Calculated properties

With HSEsol, we obtain for the (10-10) facet of hexagonal diamond silicon (P6_3/mmc) (16.6 Å film, hydrogen-capped) a calculated bandgap energy of 1.21 eV. In experiments on bulk Si (4-layer polytype, P63/mmc), the band gap is 1.2 eV (optical transmission).